| crystal | space group | system | functional | atomic volume [Å3/atom] | measured |
|---|---|---|---|---|---|
| Co3GeAl2 | P4/mmm | - | MACE-MPA-0 (machine-learned potential) | 12 | - |
| Ga3Al2N4Sb | R3m | - | SevenNet-l3i5 (machine-learned potential) | 14 | - |
| white tin (Sn) | - | (100) biaxial strain, ε = +0.8% | HSE06 | 27 | unstrained Sn (I41/amd): volume = 27.05 Å³/atom (diffraction) |
| MgHf2Ti | P4/mmm | - | r2SCAN | 21 | - |
| Sr3CaAu4Sb4 | Fmm2 | - | HSE06 | 28 | - |
| Zr2Ru | P-3m1 | - | HSE12 | 19 | - |
| CsScSTe | R3m | - | WC | 29 | - |
| LuVSe4 | I41/a | - | HSE06 | 24 | - |